Computed values

At the PBEsol level, Sr$_{8}$BiSb$_{3}$O$_{2}$ (space group Amm2, No. 38) shows a mean atomic volume of 30 Å^3/atom.
At the r2SCAN+rVV10 level, MoRh$_{2}$Cu (space group I4/mmm, No. 139) shows a mean atomic volume of 13 Å^3/atom.
According to r²SCAN, Ta$_{2}$W$_{2}$Ir (space group I4/mmm, No. 139) has a mean atomic volume of 16 Å^3/atom.
At the r²SCAN level, LaIrGe$_{2}$ (space group Cmcm, No. 63) shows a mean atomic volume of 21 Å^3/atom.
According to PET-OMat-S (machine-learned potential), LaYMn2Al6 (space group Fm-3m) has a mean atomic volume of 19 Å^3/atom.
According to PET-OMAD-S (machine-learned potential), SnBr$_{2}$ (space group P6$_{3}$/m, No. 176) has a mean atomic volume of 31 Å^3/atom.
At the PBEsol level, Sr$_{6}$AgPt (space group R$\bar{3}$, No. 148) shows a mean atomic volume of 43 Å^3/atom.
At the r2SCAN+SOC level, Ta$_{3}$Mo$_{3}$C$_{4}$N$_{2}$ (space group P2, No. 3) shows a mean atomic volume of 11 Å^3/atom.
According to r2SCAN+D3(BJ), Nb$_{2}$In$_{5}$ (space group P4/mbm, No. 127) has a mean atomic volume of 21 Å^3/atom.
According to HSE06, Sr$_{3}$FeSn$_{2}$O$_{9}$ (space group P$\bar{3}$m1, No. 164) has a mean atomic volume of 13 Å^3/atom.
According to r²SCAN, Hf$_{5}$Zr$_{3}$In$_{2}$Bi$_{2}$ (space group Imm2, No. 44) has a mean atomic volume of 22 Å^3/atom.
According to LAK, Th$_{2}$NBiS (space group I$\bar{4}$m2, No. 119) has a mean atomic volume of 27 Å^3/atom.
At the r²SCAN level, Y$_{6}$In$_{3}$O$_{2}$ (space group I4/mmm, No. 139) shows a mean atomic volume of 25 Å^3/atom.
At the PET-MAD-S 1.6 (machine-learned potential) level, Ag$_{2}$AsSe$_{3}$ (space group Imm2, No. 44) shows a mean atomic volume of 26 Å^3/atom.
At the PET-MAD-S 1.6 (machine-learned potential) level, Sc$_{4}$ZrPd$_{5}$ (space group P4/mmm, No. 123) shows a mean atomic volume of 18 Å^3/atom.
According to HSE06, CsLiTlBi (space group R3m, No. 160) has a mean atomic volume of 38 Å^3/atom.
At the r²SCAN level, K$_{2}$MgSnTe$_{4}$ (space group I$\bar{4}$2m, No. 121) shows a mean atomic volume of 35 Å^3/atom.
At the PET-MAD-S 1.6 (machine-learned potential) level, SrCa$_{4}$S$_{5}$ (space group C2/m, No. 12) shows a mean atomic volume of 24 Å^3/atom.
At the PBEsol level, Mn$_{2}$Rh$_{3}$Ge (space group Cmmm, No. 65) shows a mean atomic volume of 14 Å^3/atom.
According to r²SCAN, Sc$_{6}$O$_{5}$ (space group C2/m, No. 12) has a mean atomic volume of 12 Å^3/atom.
At the r2SCAN+rVV10 level, BaAsF (space group C2/m, No. 12) shows a mean atomic volume of 24 Å^3/atom.
When Pd2Si (P-62m) is measured, the volume is 13.94 Å³/atom (diffraction). According to PBEsol, Pd2Si (space group Fm-3m) has a mean atomic volume of 15 Å^3/atom.
At the r²SCAN level, MgAg$_{2}$SnTeSe$_{3}$ (space group Cm, No. 8) shows a mean atomic volume of 29 Å^3/atom.
At the SevenNet-l3i5 (machine-learned potential) level, Cs2LaO6Ru (space group I4/mmm, tetragonal) shows a mean atomic volume of 17 Å^3/atom.